{"compound": "monoclinic Nb6C5", "space_group": "C2/m", "method": "PBE", "shortest C nearest-neighbour distance [angstrom]": 2.115, "d_max from C to its first coordination shell [angstrom]": 2.275}
{"compound": "CsAgF3 perovskite", "space_group": "I4/mcm", "system": "+4.5% biaxial strain in the (001) plane", "method": "r2SCAN", "calculated band-gap energy [eV]": 0.00}
{"compound": "beta-MoSi2", "space_group": "P6_222", "method": "CHGNet 0.3.0 (machine-learned potential)", "cell volume per atom [Å^3/atom]": 13.6, "lab value": "MoSi2 (I4/mmm): volume 13.42 Å³/atom (diffraction)"}
{"compound": "SnSi7", "space_group": "Amm2", "system": "-1% biaxial strain in the (001) plane", "method": "PBEsol", "cell volume per atom [Å^3/atom]": 21.4}
{"compound": "TiMo3S8", "space_group": "P-6m2", "system": "-3% biaxial strain in the (0001) plane", "method": "PBE+D3(BJ)", "cell volume per atom [Å^3/atom]": 16.6}
{"compound": "Al3PAsSb", "space_group": "Cm", "method": "PBEsol", "CBM effective mass [m_0]": 0.32}
{"compound": "MnFeB2O6", "space_group": "P-1", "method": "r2SCAN", "maximum local spin moment [μ_B]": 4.160}
{"compound": "TaP", "space_group": "I4_1md", "method": "rSCAN", "cell volume per atom [Å^3/atom]": 15.7}
{"compound": "Ga3AlN3P", "space_group": "Cm", "system": "-3% uniaxial strain along [001]", "method": "PET-MAD-S 1.6 (machine-learned potential)", "cell volume per atom [Å^3/atom]": 12.9}
{"compound": "TiSe", "space_group": "Pnma", "system": "+2.4% uniaxial strain along [100]", "method": "SevenNet-0 (machine-learned potential)", "cell volume per atom [Å^3/atom]": 17.6, "lab value": "unstrained TiSe (Pnma): volume 17.56 Å³/atom (diffraction)"}
{"compound": "rock salt ScSe", "space_group": "Fm-3m", "system": "+2.4% uniaxial strain along [111], other dimensions held", "method": "PBE", "⟨d_NN⟩ [angstrom]": 2.762, "shortest Se nearest-neighbour distance [angstrom]": 2.762, "d_max from Se to its first coordination shell [angstrom]": 2.762}
{"compound": "Zr3S", "space_group": "P6_322", "method": "PBE", "calculated band-gap energy [eV]": 0.00}